Simulation summary

Experimentally, TlBr (Pm-3m) has a band gap of 2.68 eV. r2SCAN predicts that rock-salt TlBr (Fm-3m) has a theoretical energy band gap of 2.52 eV. r²SCAN+D3(BJ) gives SnCl3Br (No. 31) a theoretical energy band gap of 3.32 eV.